Calculated properties

triclinic B2Mg2O5 by r2SCAN (remark: doubtful: it includes the strain energy of another functional's geometry) -> formation energy -2.89 eV per atom
Ag2In3 [C2/m], 2 GPa by PET-OMat-S (machine-learned potential) -> volume 21.5 Å³ per atom
O4TiZr [Cmmm], (100) biaxial strain, ε = -0.8% by r2SCAN -> theoretical smallest direct gap 2.748 eV; vs experimental value: unstrained O4TiZr (alloy, Pbcn): band gap 3.65 eV (diffuse reflectance at room temperature)
TiSi3O8 [C2/m] by LDA -> theoretical smallest direct gap 1.617 eV
chalcopyrite AgInS2 [I-42d] by HSE06@PBE -> theoretical band gap 1.42 eV; vs experimental value: band gap 1.87 eV (tetragonal chalcopyrite)
rhombohedral Cl3Cr by vdW-DF-C09 -> magnetic moment 0.75 μB per atom; vs experimental value: saturation moment per atom 0.75 μB (rhombohedral low-temperature phase, in a saturating field, 2 K, magnetization)
Li2P3 [C2/m], at 3 GPa by PBEsol+D3(BJ) -> theoretical band gap 0.68 eV
PtAu [Pm-3m] by PBE -> formation energy 0.12 eV per atom